With DFT-PBEsol, we obtain for the neutral Ga vacancy in orthorhombic ordered Ga₀.₂₅Al₀.₇₅P (Pmm2) (-0.75% equibiaxial strain in (100) ∥ cubic {110}, supercell size: 32 atoms) (remark: doubtful: the moment doesn't fit the electron count, so bands are partly filled on this k-mesh) a calculated widest gap near the Fermi level of 1.030 eV and a calculated gap between filled and empty levels of 0.000 eV.

With hybrid DFT (HSE06), we obtain for RbKSr2I6 (R3) a calculated widest gap near the Fermi level of 5.103 eV and a calculated gap between filled and empty levels of 5.103 eV.

Calculations on Ag incorporated on the Cu sublattice in monoclinic CoCuF₆ (C2/m) (1 of 4 replaced) with HISS (remark: doubtful: the run may have ended in a false, metastable or unconverged electronic or spin state) yield a calculated widest gap near the Fermi level of 3.519 eV, a calculated gap between filled and empty levels of 3.519 eV and a net spin moment of the cell of 18 μB.

Calculations on monoclinic ordered In₀.₂₅Al₀.₇₅P (Cm) with DFT (r2SCAN) yield a calculated widest gap near the Fermi level of 2.014 eV and a calculated gap between filled and empty levels of 2.014 eV.

With DFT-PBEsol, we obtain for the neutral Ga vacancy (site 4 of 6) in triclinic InGa₆AlP₈ (P1) (supercell of 32 atoms) a calculated widest gap near the Fermi level of 0.230 eV and a calculated gap between filled and empty levels of 0.000 eV.

With DFT (r2SCAN), we obtain for Cl substituting for I (3-fold site) in Zr6CI12 (R-3) (1 in 24) a calculated widest gap near the Fermi level of 1.113 eV and a calculated gap between filled and empty levels of 0.336 eV.

With hybrid DFT (HSE06), we obtain for Ge incorporated on the O sublattice in zircon-type scandium vanadate (1 of 24 replaced) a calculated widest gap near the Fermi level of 1.565 eV, a calculated gap between filled and empty levels of 1.405 eV, a net spin moment of the cell of 2 μB and a largest spin moment on one atom of 0.944 μB. When undoped ScVO4 (I41/amd) is measured, the optical gap is 3.49 eV (77 K, lowest band of the luminescence excitation spectrum).

With hybrid DFT (HSE06), we obtain for P substituting for S (site 1 of 5) in a sheet of TiSn4S5Se5 (1 in 10) a calculated widest gap near the Fermi level of 0.618 eV and a calculated gap between filled and empty levels of 0.000 eV.

With N12-SX, we obtain for trigonal CrCdO₆I (P312) (remark: not the ground state) a calculated widest gap near the Fermi level of 2.329 eV, a calculated gap between filled and empty levels of 2.329 eV and a largest spin moment on one atom of 2.720 μB.

Calculations on monoclinic strontium molybdate (P2₁/c) with HISS yield a calculated widest gap near the Fermi level of 6.783 eV and a calculated gap between filled and empty levels of 6.783 eV.

Calculations on S substituting for Cl (site 2 of 2) in RbCl (R3m) (1 in 14) with ωB97X (remark: doubtful) yield a calculated widest gap near the Fermi level of 7.137 eV. When undoped RbCl (NaCl type, Fm-3m) is measured, the band gap is 8.2 eV.

With DFT-PBEsol, we obtain for a neutral native O interstitial in monoclinic K₂H₂FeOF₅ (C2/c) (supercell of 44 atoms) a calculated widest gap near the Fermi level of 1.002 eV and a calculated gap between filled and empty levels of 1.002 eV.

Calculations on B incorporated on the Al sublattice (site 2 of 2) in monoclinic ordered Ga₀.₆₂₅Al₀.₃₇₅Sb (Pm) (1 of 6 replaced) with DD-r²SCANH yield a calculated widest gap near the Fermi level of 0.904 eV and a calculated gap between filled and empty levels of 0.904 eV.

Calculations on Se incorporated on the Zn sublattice in zinc gallate spinel (12.5% Se-doped) with DFT-PBEsol (remark: doubtful) yield a calculated widest gap near the Fermi level of 1.471 eV.

Calculations on S incorporated on the O sublattice (3-fold site) in monoclinic Sr₂InTaO₆ (C2/m) (1 of 24 replaced) with hybrid DFT (HSE06) yield a calculated widest gap near the Fermi level of 4.771 eV and a calculated gap between filled and empty levels of 4.771 eV. In experiments on undoped Sr2InTaO6 (P21/c), the band gap is 3.84 eV (powder, diffuse reflectance).

Calculations on the neutral Li vacancy (4-fold site) in triclinic Cs₂Li₂TiO₄ (P-1) (supercell of 36 atoms) with hybrid DFT (HSE06) yield a calculated widest gap near the Fermi level of 4.957 eV, a calculated gap between filled and empty levels of 0.345 eV, a net spin moment of the cell of 1 μB and a largest spin moment on one atom of 0.450 μB.